Computed values

crystal  space group  case  experiment  theory  a-axis length [Å]  b lattice parameter [Å]  unit cell dimension c [Å]  ρ_calc [g/cm^3]  mean nearest-neighbour (NN) spacing [Å]  shortest bond length from W to its first coordination sphere [Å]
B19 WIr  Pmma  +1.5% (001) biaxial strain  WIr (Pmma): a = 4.452, b = 2.76, c = 4.811 Å (diffraction, on the paper's own axes)  PBEsol  4.508  2.798  4.764  20.79  2.745  2.745